Calculated properties

Compound  Symmetry  System  Theory  Remark  Result  experiment
YTa₃O₉  P2₁/m, No. 11  temperature: 300  Boltzmann equation in the hybrid HSE06  -  mean lattice thermal conductivity at 300 K by the Boltzmann equation in HSE06 5.26 W/(m K); lattice thermal conductivity in its worst direction at 300 K by the Boltzmann equation in HSE06 3.97 W/(m K); ratio of the best direction's lattice thermal conductivity to the worst's at 300 K by the Boltzmann equation in HSE06 1.87; mean width of the phonons, as a share of their frequency, at 300 K by the Boltzmann equation in HSE06 2.43 %; share of the lattice thermal conductivity that is tunnelling between modes at 300 K by the Boltzmann equation in HSE06 11.77 %  -
Th₂N₂Se  P3̄m1, No. 164  temperature: 300  Boltzmann equation in the hybrid HSE06  -  mean lattice thermal conductivity at 300 K by the Boltzmann equation in HSE06 15.90 W/(m K); lattice thermal conductivity in its worst direction at 300 K by the Boltzmann equation in HSE06 8.05 W/(m K); ratio of the best direction's lattice thermal conductivity to the worst's at 300 K by the Boltzmann equation in HSE06 2.46; mean width of the phonons, as a share of their frequency, at 300 K by the Boltzmann equation in HSE06 0.64 %; share of the lattice thermal conductivity that is tunnelling between modes at 300 K by the Boltzmann equation in HSE06 0.38 %  -
calcite-type ScBO₃  -  temperature: 300  Boltzmann equation in the hybrid HSE06  -  mean lattice thermal conductivity at 300 K by the Boltzmann equation in HSE06 18.45 W/(m K); lattice thermal conductivity in its worst direction at 300 K by the Boltzmann equation in HSE06 17.74 W/(m K); ratio of the best direction's lattice thermal conductivity to the worst's at 300 K by the Boltzmann equation in HSE06 1.06; mean width of the phonons, as a share of their frequency, at 300 K by the Boltzmann equation in HSE06 1.07 %; share of the lattice thermal conductivity that is tunnelling between modes at 300 K by the Boltzmann equation in HSE06 2.16 %  thermal conductivity = 23 W/(m K) (along c, 300 K, absolute steady-state longitudinal heat flow)
Ag₂CdGeTe₂Se₂  C2, No. 5  temperature: 300  Boltzmann equation in the hybrid HSE06  -  mean lattice thermal conductivity at 300 K by the Boltzmann equation in HSE06 0.92 W/(m K); lattice thermal conductivity in its worst direction at 300 K by the Boltzmann equation in HSE06 0.80 W/(m K); ratio of the best direction's lattice thermal conductivity to the worst's at 300 K by the Boltzmann equation in HSE06 1.26; mean width of the phonons, as a share of their frequency, at 300 K by the Boltzmann equation in HSE06 5.99 %; share of the lattice thermal conductivity that is tunnelling between modes at 300 K by the Boltzmann equation in HSE06 10.45 %  -
MgZrO3  R-3  temperature: 300  Boltzmann equation in the hybrid HSE06  -  mean lattice thermal conductivity at 300 K by the Boltzmann equation in HSE06 8.64 W/(m K); lattice thermal conductivity in its worst direction at 300 K by the Boltzmann equation in HSE06 8.58 W/(m K); ratio of the best direction's lattice thermal conductivity to the worst's at 300 K by the Boltzmann equation in HSE06 1.02; mean width of the phonons, as a share of their frequency, in HSE06 at 300 K 2.0 %; share of the lattice thermal conductivity that is tunnelling between modes at 300 K by the Boltzmann equation in HSE06 4.85 %  -
BaMnTeO6  P312  temperature: 300  Boltzmann equation in the hybrid HSE06  without scattering by spins  mean lattice thermal conductivity at 300 K by the Boltzmann equation in HSE06 8.36 W/(m K); lattice thermal conductivity in its worst direction at 300 K by the Boltzmann equation in HSE06 4.56 W/(m K); ratio of the best direction's lattice thermal conductivity to the worst's at 300 K by the Boltzmann equation in HSE06 2.25  -
Ba₂CaUO₆  P2₁/c, No. 14  temperature: 300  Boltzmann equation in the hybrid HSE06  -  mean lattice thermal conductivity at 300 K by the Boltzmann equation in HSE06 1.77 W/(m K); lattice thermal conductivity in its worst direction at 300 K by the Boltzmann equation in HSE06 1.63 W/(m K); ratio of the best direction's lattice thermal conductivity to the worst's at 300 K by the Boltzmann equation in HSE06 1.15; mean width of the phonons, as a share of their frequency, at 300 K by the Boltzmann equation in HSE06 4.11 %; share of the lattice thermal conductivity that is tunnelling between modes at 300 K by the Boltzmann equation in HSE06 20.32 %  -
LiBaSb  P6₃/mmc, No. 194  temperature: 300  Boltzmann equation in the hybrid HSE06  -  mean lattice thermal conductivity at 300 K by the Boltzmann equation in HSE06 3.36 W/(m K); lattice thermal conductivity in its worst direction at 300 K by the Boltzmann equation in HSE06 3.04 W/(m K); ratio of the best direction's lattice thermal conductivity to the worst's at 300 K by the Boltzmann equation in HSE06 1.16; mean width of the phonons, as a share of their frequency, at 300 K by the Boltzmann equation in HSE06 0.83 %; share of the lattice thermal conductivity that is tunnelling between modes at 300 K by the Boltzmann equation in HSE06 1.36 %  -
chalcopyrite ZnSiP₂  I4̄2d, No. 122  temperature: 300  Boltzmann equation in the hybrid HSE06  -  mean lattice thermal conductivity at 300 K by the Boltzmann equation in HSE06 27.46 W/(m K); lattice thermal conductivity in its worst direction at 300 K by the Boltzmann equation in HSE06 27.17 W/(m K); ratio of the best direction's lattice thermal conductivity to the worst's at 300 K by the Boltzmann equation in HSE06 1.03; mean width of the phonons, as a share of their frequency, at 300 K by the Boltzmann equation in HSE06 0.62 %; share of the lattice thermal conductivity that is tunnelling between modes at 300 K by the Boltzmann equation in HSE06 0.57 %  -
CaSO₃  R3̄, No. 148  temperature: 300  Boltzmann equation in the hybrid HSE06  -  mean lattice thermal conductivity at 300 K by the Boltzmann equation in HSE06 1.99 W/(m K); lattice thermal conductivity in its worst direction at 300 K by the Boltzmann equation in HSE06 1.81 W/(m K); ratio of the best direction's lattice thermal conductivity to the worst's at 300 K by the Boltzmann equation in HSE06 1.29; mean width of the phonons, as a share of their frequency, at 300 K by the Boltzmann equation in HSE06 3.33 %; share of the lattice thermal conductivity that is tunnelling between modes at 300 K by the Boltzmann equation in HSE06 25.81 %  -
sulvanite-type Cu₃TaS₄  -  temperature: 300  Boltzmann equation in the hybrid HSE06  -  mean lattice thermal conductivity at 300 K by the Boltzmann equation in HSE06 4.75 W/(m K); lattice thermal conductivity in its worst direction at 300 K by the Boltzmann equation in HSE06 4.75 W/(m K); ratio of the best direction's lattice thermal conductivity to the worst's at 300 K by the Boltzmann equation in HSE06 1.00; mean width of the phonons, as a share of their frequency, at 300 K by the Boltzmann equation in HSE06 2.86 %; share of the lattice thermal conductivity that is tunnelling between modes at 300 K by the Boltzmann equation in HSE06 2.10 %  -
ZrGeO4  I41/a  temperature: 300  Boltzmann equation in the hybrid HSE06  -  mean lattice thermal conductivity at 300 K by the Boltzmann equation in HSE06 13.07 W/(m K); lattice thermal conductivity in its worst direction at 300 K by the Boltzmann equation in HSE06 9.23 W/(m K); ratio of the best direction's lattice thermal conductivity to the worst's at 300 K by the Boltzmann equation in HSE06 1.62; mean width of the phonons, as a share of their frequency, at 300 K by the Boltzmann equation in HSE06 1.11 %; share of the lattice thermal conductivity that is tunnelling between modes at 300 K by the Boltzmann equation in HSE06 3.03 %  -
LiMnVO₄  P4₁22, No. 91  temperature: 300, grain: 50  Boltzmann equation in the hybrid HSE06  without scattering by spins  mean lattice thermal conductivity at 300 K by the Boltzmann equation in HSE06 1.96 W/(m K); lattice thermal conductivity in its worst direction at 300 K by the Boltzmann equation in HSE06 1.92 W/(m K); ratio of the best direction's lattice thermal conductivity to the worst's at 300 K by the Boltzmann equation in HSE06 1.07; mean lattice thermal conductivity in HSE06 at 300 K in grains of 50 nm 1.7 W/(m K)  -
ordered InSb₀.₇₅As₀.₂₅  I4̄2m, No. 121  temperature: 300  Boltzmann equation in the hybrid HSE06  -  mean lattice thermal conductivity at 300 K by the Boltzmann equation in HSE06 12.87 W/(m K); lattice thermal conductivity in its worst direction at 300 K by the Boltzmann equation in HSE06 12.16 W/(m K); ratio of the best direction's lattice thermal conductivity to the worst's at 300 K by the Boltzmann equation in HSE06 1.09; mean width of the phonons, as a share of their frequency, at 300 K by the Boltzmann equation in HSE06 1.10 %; share of the lattice thermal conductivity that is tunnelling between modes at 300 K by the Boltzmann equation in HSE06 1.00 %  -
ZnIn2Se4  P-3m1  temperature: 300  Boltzmann equation in the hybrid HSE06+D3  -  mean lattice thermal conductivity at 300 K by the Boltzmann equation in HSE06 3.64 W/(m K); lattice thermal conductivity in its worst direction at 300 K by the Boltzmann equation in HSE06 0.96 W/(m K); ratio of the best direction's lattice thermal conductivity to the worst's at 300 K by the Boltzmann equation in HSE06 5.18; mean width of the phonons, as a share of their frequency, at 300 K by the Boltzmann equation in HSE06 3.11 %; share of the lattice thermal conductivity that is tunnelling between modes at 300 K by the Boltzmann equation in HSE06 3.41 %  -
Fe₂GeO₄  Fd3̄m, No. 227  temperature: 300  Boltzmann equation in the hybrid HSE06  without scattering by spins, k-mesh untested  mean lattice thermal conductivity at 300 K by the Boltzmann equation in HSE06 11.52 W/(m K); lattice thermal conductivity in its worst direction at 300 K by the Boltzmann equation in HSE06 10.77 W/(m K); ratio of the best direction's lattice thermal conductivity to the worst's at 300 K by the Boltzmann equation in HSE06 1.10  -
chalcopyrite AgAlS₂  -  temperature: 300  Boltzmann equation in the hybrid HSE06  -  mean lattice thermal conductivity at 300 K by the Boltzmann equation in HSE06 1.46 W/(m K); lattice thermal conductivity in its worst direction at 300 K by the Boltzmann equation in HSE06 1.37 W/(m K); ratio of the best direction's lattice thermal conductivity to the worst's at 300 K by the Boltzmann equation in HSE06 1.09; mean width of the phonons, as a share of their frequency, at 300 K by the Boltzmann equation in HSE06 4.22 %; share of the lattice thermal conductivity that is tunnelling between modes at 300 K by the Boltzmann equation in HSE06 11.60 %  -
Y₂O₂Se  P3̄m1, No. 164  temperature: 300  Boltzmann equation in the hybrid HSE06  -  mean lattice thermal conductivity at 300 K by the Boltzmann equation in HSE06 14.12 W/(m K); lattice thermal conductivity in its worst direction at 300 K by the Boltzmann equation in HSE06 12.87 W/(m K); ratio of the best direction's lattice thermal conductivity to the worst's at 300 K by the Boltzmann equation in HSE06 1.15; mean width of the phonons, as a share of their frequency, at 300 K by the Boltzmann equation in HSE06 1.22 %; share of the lattice thermal conductivity that is tunnelling between modes at 300 K by the Boltzmann equation in HSE06 0.95 %  -
CaTi₂O₅  Pmmn, No. 59  temperature: 300  Boltzmann equation in the hybrid HSE06  -  mean lattice thermal conductivity at 300 K by the Boltzmann equation in HSE06 5.01 W/(m K); lattice thermal conductivity in its worst direction at 300 K by the Boltzmann equation in HSE06 3.46 W/(m K); ratio of the best direction's lattice thermal conductivity to the worst's at 300 K by the Boltzmann equation in HSE06 2.09; mean width of the phonons, as a share of their frequency, at 300 K by the Boltzmann equation in HSE06 2.13 %; share of the lattice thermal conductivity that is tunnelling between modes at 300 K by the Boltzmann equation in HSE06 8.69 %  -
Zn₃Al₂SeS₅  Cm, No. 8  temperature: 300  Boltzmann equation in the hybrid HSE06  -  mean lattice thermal conductivity at 300 K by the Boltzmann equation in HSE06 9.98 W/(m K); lattice thermal conductivity in HSE06 at 300 K in the worst direction 9.00 W/(m K); ratio of the best direction's lattice thermal conductivity to the worst's at 300 K by the Boltzmann equation in HSE06 1.17; mean width of the phonons, as a share of their frequency, at 300 K by the Boltzmann equation in HSE06 1.25 %; share of the lattice thermal conductivity that is tunnelling between modes at 300 K by the Boltzmann equation in HSE06 1.52 %  -
chalcopyrite MgSnAs2  I-42d  temperature: 300  Boltzmann equation in the hybrid HSE06  -  mean lattice thermal conductivity at 300 K by the Boltzmann equation in HSE06 13.95 W/(m K); lattice thermal conductivity in its worst direction at 300 K by the Boltzmann equation in HSE06 13.66 W/(m K); ratio of the best direction's lattice thermal conductivity to the worst's at 300 K by the Boltzmann equation in HSE06 1.06; mean width of the phonons, as a share of their frequency, at 300 K by the Boltzmann equation in HSE06 0.70 %; share of the lattice thermal conductivity that is tunnelling between modes at 300 K by the Boltzmann equation in HSE06 0.84 %  -
InSCl  P2₁/c, No. 14  temperature: 300  Boltzmann equation in the hybrid HSE06+D3  -  mean lattice thermal conductivity at 300 K by the Boltzmann equation in HSE06 0.96 W/(m K); lattice thermal conductivity in its worst direction at 300 K by the Boltzmann equation in HSE06 0.57 W/(m K); ratio of the best direction's lattice thermal conductivity to the worst's at 300 K by the Boltzmann equation in HSE06 2.54; mean width of the phonons, as a share of their frequency, at 300 K by the Boltzmann equation in HSE06 6.90 %; share of the lattice thermal conductivity that is tunnelling between modes at 300 K by the Boltzmann equation in HSE06 19.00 %  -
Lu2ZrO5  C2/m  temperature: 300  Boltzmann equation in the hybrid HSE06  -  mean lattice thermal conductivity at 300 K by the Boltzmann equation in HSE06 3.63 W/(m K); lattice thermal conductivity in HSE06 at 300 K in the worst direction 3.04 W/(m K); ratio of the best direction's lattice thermal conductivity to the worst's at 300 K by the Boltzmann equation in HSE06 1.36; mean width of the phonons, as a share of their frequency, at 300 K by the Boltzmann equation in HSE06 2.80 %; share of the lattice thermal conductivity that is tunnelling between modes at 300 K by the Boltzmann equation in HSE06 14.00 %  -
CuInSeS  I2₁2₁2₁, No. 24  temperature: 300  Boltzmann equation in the hybrid HSE06  -  mean lattice thermal conductivity at 300 K by the Boltzmann equation in HSE06 5.71 W/(m K); lattice thermal conductivity in its worst direction at 300 K by the Boltzmann equation in HSE06 5.52 W/(m K); ratio of the best direction's lattice thermal conductivity to the worst's at 300 K by the Boltzmann equation in HSE06 1.07; mean width of the phonons, as a share of their frequency, at 300 K by the Boltzmann equation in HSE06 2.87 %; share of the lattice thermal conductivity that is tunnelling between modes at 300 K by the Boltzmann equation in HSE06 1.87 %  -